First-principles data

In the lab, unstrained GaP (F-43m) shows an electronic permittivity of 9.04 (300 K) and a refractive index of 3.45 (300 K). When rhombohedral gallium monophosphide (GaP) in R-3m (+1% biaxial (11-20) strain at constant perpendicular cell length) is calculated with DFT (PBEsol) (remark: doubtful), the average ε_∞ is 12.85 and the mean long-wavelength refractive index is 3.585.

We ran DFT-LDA on NbPt2Si3 in Pmc21 and found that its formation energy from the elements is -0.73 eV per atom.

When orthorhombic Ti3SrBa2O9 in Amm2 (-2.25% strain along [100], no Poisson relaxation) is calculated with rigid-ion Morse (force field) (remark: doubtful), the total energy per atom referenced to zero strain is 4.990 meV per atom and the uniaxial normal stress (compression negative) is -5.892 GPa.

We ran PET-OMAD-S (machine-learned potential) on hcp Ta in P63/mmc and found that its energy relative to the body-centred cubic (bcc) structure is 269.1 meV per atom.

As measured, unstrained AlPO4 (P3121) has a volume of 12.86 Å³/atom (diffraction). We ran DFT (PBEsol) on alpha-quartz-type aluminum orthophosphate (+0.8% (0001) biaxial strain) and found that its volume per atom is 13.4 Å³/atom.

When monoclinic Ni2TiCoGe4 in Pm is calculated with DFT (PBEsol), the volumetric mass density is 7.603 g cm⁻³, the mean distance to the closest neighbouring atom is 2.380 Å, the a-axis length is 5.454 Å, the b lattice parameter is 3.585 Å, the unit-cell parameter c is 5.749 Å and the β (conventional cell) is 90.85 °.

We ran DFT (PBEsol) on tetragonal ZnAuMn2 in P4/mmm (+2% uniaxial deformation along [110]) and found that its volume per atom is 14.4 Å³/atom.

As measured, GaTe0.5Se0.5 (alloy, monoclinic, C2/m) has a band gap of 1.8 eV (nanostructure, photoluminescence). We ran r2SCAN+D3(BJ) on trigonal ordered GaTe0.5Se0.5 in P3m1 and found that its calculated bandgap is 0.88 eV.

When V2In4O9 in Pbam is calculated with r2SCAN meta-GGA, the maximum atom-resolved spin moment is 1.710 μB.

When triclinic Fe4LiNa3O8 in P1 is calculated with r2SCAN meta-GGA, the maximum atom-resolved spin moment is 3.542 μB.

We ran DFT (PBE) on NaIn5S8 in F-43m (remark: doubtful: it includes the strain energy of another functional's geometry) and found that its formation energy from the elements is -0.63 eV per atom.

When trigonal Zn3S2Se in P3m1 (at 4 GPa) is calculated with TASK, the calculated bandgap is 3.24 eV.

We ran r2SCAN meta-GGA on a two-dimensional crystal of ZrSSe (remark: doubtful) and found that its electron affinity (EA) is 5.07 eV.

We ran DFT-LDA on tetragonal Cu2PdO4 in I41/a (with the lattice vectors of NiCu2O4) and found that its average DOS within approximately ±0.4 eV of the Fermi level is 0.413 states/eV per atom.

We ran DFT (PBEsol) on orthorhombic ordered Hf0.75Zr0.25 in Pmm2 (+2.4% biaxial (010) strain at constant perpendicular cell length) and found that its mean distance to the closest neighbouring atom is 3.131 Å, its minimum distance from Hf to its nearest neighbors is 3.128 Å and its longest center-to-vertex distance in the Hf coordination polyhedron is 3.257 Å.

We ran PET-OMAD-S (machine-learned potential) on trigonal Ga2NP in P3m1 (+3% biaxial (0001) strain at constant perpendicular cell length) and found that its total energy per atom referenced to zero strain is 19.48 meV per atom and its average of the two in-plane principal stresses (tension taken as positive) is 6.372 GPa.

We ran DFT (PBE) on rhombohedral NbTaLi2O6 in R3 and found that its volume per atom is 10.8 Å³/atom.

When orthorhombic HfTaN2 in Imm2 (with the lattice vectors of TaNbN2) is calculated with DFT (PBE), the calculated bandgap is 0.00 eV.

When rhombohedral ordered InP0.75As0.25 in R3m is calculated with PET-OMAD-S (machine-learned potential), the formation energy from the elements is -0.20 eV per atom.

When IrPtNi2Si4 in Pm is calculated with SevenNet-0 (machine-learned potential) (remark: without LO-TO splitting), the highest optical phonon frequency at Γ is 369 1/cm.

We ran optB88-vdW on a two-dimensional crystal of cobalt dibromide (CoBr2) (remark: not the ground state; doubtful) and found that its workfunction is 5.87 eV.

Measurements on MoWS2Se2 (alloy, P63/mmc) find an optical gap of 1.74 eV (nanostructure, UV-Vis absorbance). When trigonal MoWS2Se2 in P3m1 (-1.2% (0001) biaxial strain) is calculated with GFN1-xTB (tight binding) (remark: doubtful: it relaxed to a cell whose proportions differ from the given one's by over 8%), the calculated bandgap is 0.00 eV.

We ran MACE-MPA-0+D3(BJ) (machine-learned potential) on rhombohedral Zn5MgO6 in R3 (+1.5% (10-10) biaxial strain) and found that its total energy per atom referenced to zero strain is 3.102 meV per atom and its average of the two in-plane principal stresses (tension taken as positive) is 2.770 GPa.

When cubic Pb2NaSe6I in Fm-3m is calculated with SevenNet-0 (machine-learned potential) (remark: without LO-TO splitting), the highest optical phonon frequency at Γ is 249 1/cm.

When Ga7P5As2 in R3m is calculated with SevenNet-0 (machine-learned potential), the volume per atom is 21.6 Å³/atom.

We ran PBE+D3(BJ) on trigonal V2Mo2S7Te in P3m1 (-2% (0001) biaxial strain) and found that its out-of-plane strain ε_⊥ for the (0001) orientation is 0.784 %.

When rhombohedral Cd4NaP3 in R-3m is calculated with DFT (PBEsol) (remark: without LO-TO splitting), the highest optical phonon frequency at Γ is 266 1/cm.

When hexagonal MoC2 in P63/mmc (with the lattice vectors of MoB2) is calculated with DFT (PBEsol), the calculated bandgap is 0.00 eV.

We ran DFT (PBE) on hexagonal rubidium graphite (RbC8) in P6/mmm (-1.5% (0001) biaxial strain) and found that its a-axis length is 4.898 Å, its volumetric mass density is 2.418 g cm⁻³ and its mean distance to the closest neighbouring atom is 1.625 Å.

We ran PET-OMat-S (machine-learned potential) on rhombohedral ordered CdS0.5Se0.5 in R-3m and found that its volume per atom is 22.3 Å³/atom.

When γ-indium(II) selenide in R3m (at 4.5 GPa) is calculated with PBE+D3(BJ), the volumetric change is -10.73 %.

When tetragonal PbAlMn in P4/nmm (with the lattice vectors of MnAlGe) is calculated with DFT-LDA, the average DOS within approximately ±0.2 eV of the Fermi level is 0.688 states/eV per atom, the electron spin polarization in an energy window around E_F is -61.24 % and the maximum atom-resolved spin moment is 1.464 μB.